Calculated properties

formula	symmetry	case	measured	method	remark	result
Mn3MoB4	Pm, monoclinic	-	-	GGA-PBEsol	-	a-axis length 4.209 angstrom; b-axis length 2.987 angstrom; length of lattice vector c 5.540 angstrom; mass density 7.250 g/cc; ⟨d_NN⟩ 1.992 angstrom; β angle of the conventional unit cell 90.94 °
AlCu7	I4/mmm, tetragonal	-	-	GGA-PBEsol	-	volume per atom 11.6 Å3/atom
In2B2Al3P7	R3m, rhombohedral	lattice parameters set to In2B2Al3As7 values	-	HSE06 hybrid DFT	-	computed band gap E_g 0.72 eV
CdSrBa2Te4	Cmmm, orthorhombic	-	-	r2SCAN meta-GGA	-	energy difference ΔE with respect to the P2/m ordered configuration 44.33 meV per atom
Sn2GeTe3	C2/c, monoclinic	-	-	HSE06 hybrid DFT	-	computed band gap E_g 0.22 eV
AlSeF	P-1, triclinic	-	-	r2SCAN+D3(BJ)	-	volume per atom 18.9 Å3/atom
NiCo2Ta	I-4m2, tetragonal	shear strain of +3% between the [100] and [001] directions	-	GGA-PBEsol	-	magnetic moment per atom 0.39 μB/atom
TaB3	R-3m, rhombohedral	-	-	DFT-LDA	doubtful: it includes the strain energy of another functional's geometry	formation enthalpy -0.56 eV/atom
MnSn2Te4	C2/m, monoclinic	magnetic configuration: parallel	-	r2SCAN meta-GGA	-	volume per atom 30.8 Å3/atom
Co3MnLa2P4	P-4m2, tetragonal	lattice parameters set to La2MnIr3P4 values	-	GGA-PBEsol	-	⟨d_NN⟩ 2.510 angstrom; average first-shell bond length around the Co site 2.364 angstrom
Ti7Ni	I4/mmm	-	-	DFT-LDA	-	formation enthalpy -0.04 eV/atom
Mo4Nb2V	R3m, rhombohedral	-	-	GGA-PBEsol	-	near-Fermi-level density of states (DOS, window half-width ≈ 0.2 eV) 0.940 states/eV per atom
GeHfO3	R3m, rhombohedral	-	-	MACE-MPA-0 (machine-learned potential)	-	volume per atom 14.6 Å3/atom
Bi2ScHf3	P-4m2, tetragonal	-	-	r2SCAN meta-GGA	-	formation enthalpy -0.14 eV/atom
B1 ZrC	-	-	volume = 12.98 Å³/atom (298 K, diffraction)	optB88-vdW	-	volume per atom 13.1 Å3/atom
Rh2MnMg	Fm-3m, cubic	-	-	PET-OMat-S (machine-learned potential)	not the ground state	K_0 140 GPa
NbTa2Hf9O3	P-3m1, trigonal	-2.25% uniaxial deformation along [0001]	-	PET-OMat-S (machine-learned potential)	-	E_strain 6.511 meV per atom; applied uniaxial stress (σ > 0 for tension) -5.260 GPa
MoIr	Pnma	-	-	GGA-PBEsol	-	optical reflectance for 589 nm light 59.84 %; refractive index n (λ = 193 nm) 1.174
BiSrPbSbO6	F-43m, cubic	-	-	AM05	-	volume per atom 15.3 Å3/atom
AlCo2Hf	P4/mmm, tetragonal	-	-	GGA-PBEsol	-	volume per atom 13.2 Å3/atom
PbIrNb	F-43m, cubic	-	-	PET-OMat-S (machine-learned potential)	-	K_0 159 GPa
AgNi2Sb	P4/mmm, tetragonal	-	-	r2SCAN meta-GGA	-	near-Fermi-level density of states (DOS, window half-width ≈ 0.2 eV) 0.613 states/eV per atom; average v_F 4.695 10⁵ m/s
Pb2Hg3Rb2S8	P-1, triclinic	-	-	r2SCAN meta-GGA	-	electron effective mass m* 0.49 m₀
Fe2Si	P4/mmm, tetragonal	ferromagnetic (110) planes stacked antiferromagnetically	-	r2SCAN meta-GGA	-	near-Fermi-level density of states (DOS, window half-width ≈ 0.4 eV) 0.540 states/eV per atom; highest spin magnetic moment among all atomic sites 3.025 Bohr magnetons; energy relative to the ferromagnetically initialized state 126.6 meV per Fe atom